Simulation summary

| Compound | Symmetry | Case | expt. | Functional | Remark | Result |
|---|---|---|---|---|---|---|
| ordered SnSe₀.₇₅S₁.₂₅ | No. 8 | nanosheet, 2 ML | - | PBE+D3(BJ) | doubtful | electron affinity (EA) 5.35 eV |
| ordered Sc₀.₇₅Al₀.₂₅N | No. 221 | - | - | PBEsol | - | maximum zone-centre vibrational frequency of the computational cell 563.5 cm⁻¹; formation energy referenced to the Fm3̄m phases of ScN and AlN 117.0 meV per atom |
| TiGe2O6 | C2 | (001) surface, 17.3 Å film | - | RPBE | doubtful: it includes the strain energy of another functional's geometry | γ_surf 0.76 J m-2 |
| bcc Fe | Im-3m | - | ordered moment = 2.2 μB (for Fe, by neutron scattering) | PBE | - | density of states N(E) averaged over approximately E_F ± 0.2 eV 0.962 states/eV per atom; ⟨v_F⟩ 3.965 10⁵ m/s; near-E_F spin polarization 47.85 %; maximum local spin moment 2.205 μB |
| Si₃CGe₂ | No. 156 | - | - | PBE | - | density of states N(E) averaged over approximately E_F ± 0.2 eV 0.127 states/eV per atom |
| TaTi3Si4 | Pmmm | Sn substituting for Si (site 2 of 2), 12.5% Sn | - | LAK | - | density of states N(E) averaged over approximately E_F ± 0.4 eV 0.518 states/eV per atom |
| Mg2Cu | Fddd | (010) surface, 4.5 Å film | - | r2SCAN | doubtful | density of states N(E) averaged over approximately E_F ± 0.2 eV 0.499 states/eV per atom |
| Ag | Fm-3m | - | volume = 16.87 Å³/atom (diffraction) | LDA | - | volume 16.0 Å³ per atom |
| SrCa3Pb12 | Im-3m | - | - | PBE+D3(BJ) | doubtful | density of states N(E) averaged over approximately E_F ± 0.4 eV 0.484 states/eV per atom |
| Cd₄AgCu₇ | No. 38 | - | - | PET-OMat-S (machine-learned potential) | - | bulk modulus B_0 92 GPa |
| ordered InAs₀.₂₅P₀.₇₅ | No. 215 | - | - | r2SCAN | - | bulk modulus B_0 66 GPa |
| GeSi2C2Sn | Imm2 | (100) surface, 4.7 Å film | - | PBEsol | - | γ_surf 1.77 J m-2 |
| NbC | No. 216 | (110)-oriented surface, 5.1 Å thick | - | PBE | - | ⟨d_NN⟩ 2.037 angstrom; slab thickness between the outermost nuclei 3.547 angstrom; shortest interatomic distance d_min 2.018 angstrom |
| ordered Cd₀.₅Hg₀.₅Te | No. 31 | (100)-oriented surface, 9.2 Å thick | - | PBEsol | - | ionization potential 5.22 eV |
| Si₂CGe | No. 115 | silicon-site aluminum (next to 4 C), 12.5% Al doping | - | TPSS | - | density of states N(E) averaged over approximately E_F ± 0.4 eV 0.138 states/eV per atom |
| GeTiO₄ | No. 113 | (100)-oriented surface, 4.6 Å thick | - | r2SCAN | - | γ_surf 0.98 J m-2 |